Task: estimate the DD-RSH-CAM with spin-orbit coupling result for chalcopyrite AgInSe2 [I-42d].
Answer: theoretical minimum direct energy gap less the fundamental gap with the dielectric-dependent range-separated hybrid DD-RSH-CAM 0.00 eV

Task: estimate the PBEsol result for FeCo3Al2 [P4/mmm].
Answer: phonon-limited electrical resistivity at room temperature in the lowest-resistivity direction 4.50 uOhm cm

Q: What does r2SCAN give for Zr2N [P4_2/mnm]?
A: The formation energy per atom is -1.4 eV atom⁻¹.

Q: What does PBEsol give for ScMo [Pm-3m]?
A: The cell volume per atom is 17 A^3/atom.

Q: What does r2SCAN give for Ni3In7 [Im-3m]?
A: The magnetization M is 0.0 μB per atom.

Task: estimate the r2SCAN result for Al3Si [Pm-3m].
Answer: shear modulus μ 21 GPa and Young modulus 59 GPa

Task: estimate the r2SCAN result for Nd2Si2O7 [C2/m].
Answer: density 4.87 g/cm^3 and signed distance to the hull of all other phases (positive above) 46 meV per atom
As measured, Nd2Si2O7 (type A (tetragonal), P41) has a density of 5.38 g/cm³ (293 K, pyknometer).

Q: What does r2SCAN+rVV10 give for Ti2AlGe3 [Amm2]?
A: The photon-energy span of the hyperbolic band is 0.00 eV, the metric chroma (C*) is 1, the L* value is 76, the a* (redness/greenness) is 0.00, the b* component in CIE L*a*b* color space is -1 and the lowest plasma energy Ep over electric-field directions is 2.48 eV.

Task: estimate the r2SCAN, of the electrons alone, at long wavelengths result for Lu3AlO6 [Cmc2_1].
Answer: optical anisotropy Δn 0.020 and refr. index 1.945

Q: What does r2SCAN with spin-orbit coupling give for KSnSb [P6_3mc] (temperature: 600, doping: 19)?
A: The electron conductivity effective mass at 600 K and a carrier concentration of 10¹⁹ cm⁻³ is 0.27 m₀, the peak thermoelectric power factor (PF) for electrons at 600 K with a constant relaxation time of 10 fs is 46.3 μW/(cm K²), the n-type PF_max (best axis, 600 K, τ = 10 fs) is 58.2 μW/(cm K²), the transport effective mass at a hole density of 10¹⁹ cm⁻³ and 600 K is 0.38 m₀, the power factor S²σ at optimal hole doping at 600 K for a relaxation time of 10 fs is 10.2 μW/(cm K²) and the maximum p-type power factor along the best axis at 600 K (τ = 10 fs) is 21.1 μW/(cm K²).

Q: What does r2SCAN+rVV10 give for the (0001) surface of YPtAs [P6_3/mmc]?
A: The γ_surf is 1.7 J m⁻².

Task: estimate the HSE06 result for Ga2AlN3 [Cmc21].
Answer: theoretical band gap Eg 4.0 eV
When Ga2AlN3 (alloy, P63mc) is measured, the band gap is 4.09 eV (film, photoluminescence peak).

Task: estimate the r2SCAN result for Lu2TiO5 [Cmcm].
Answer: formation energy per atom -3.6 eV atom⁻¹

Task: estimate the r2SCAN result for ScNb2O6 [P4_2/mnm].
Answer: density 5.07 g/cm^3, signed distance to the hull of all other phases (positive above) 50 meV per atom, cohesive energy Ec 6.89 eV atom⁻¹ and N(EF) 0.22 per eV per atom

Task: estimate the r2SCAN+rVV10 result for ScPd [Pm-3m].
Answer: cell volume per atom 18 A^3/atom
As measured, it has a volume of 17.69 Å³/atom (diffraction).

Task: estimate the r2SCAN result for the (310) surface of Pb3O2Se [Cmcm].
Answer: γ_surf 0.1 J m⁻²

Task: estimate the r2SCAN+rVV10 result for In5Te3 [Cmcm].
Answer: imaginary part of the interband dielectric function averaged over 800–2500 nm 27.1, mean absorption cross section per unit volume of a small sphere in water at wavelengths from 700 to 1350 nm 2.86 μm² per μm³ and mean absorption cross section per unit volume of a small sphere in water at wavelengths from 400 to 700 nm 9.4 μm² per μm³

Task: estimate the Ziman's formula (on r2SCAN's electron-phonon coupling, with PBEsol's spin-orbit correction) result for YHf2N3 [P-3m1].
Answer: phonon-limited temperature coefficient of resistivity α (300 K) 0.434 % per K

Task: estimate the r2SCAN result for Hf4ZrN4 [I4/m].
Answer: photon-energy span of the hyperbolic band 0.00 eV, metric chroma (C*) 7, L* value 83, a* (redness/greenness) -3, b* component in CIE L*a*b* color space 6 and lowest plasma energy Ep over electric-field directions 4.09 eV

Q: What does r2SCAN give for delta-titanium nitride?
A: The cell volume per atom is 9 A^3/atom.
Experimentally, TiN (Fm-3m) has a volume of 9.51 Å³/atom (diffraction).

Task: estimate the r2SCAN result for zinc pyrovanadate [P2_1/c].
Answer: formation energy per atom -2.2 eV atom⁻¹

Q: What does r2SCAN give for the (121) surface of lutetium cobaltite perovskite [Pnma] (spin polarization neglected)?
A: The ionisation energy is 5.7 eV.

Q: What does rev-vdW-DF2 give for TeSe2 [C2]?
A: The cell volume per atom is 27 A^3/atom.

Q: What does r2SCAN give for Sc5ZrN4 [C2/m]?
A: The shear modulus μ is 108 GPa and the Young modulus is 262 GPa.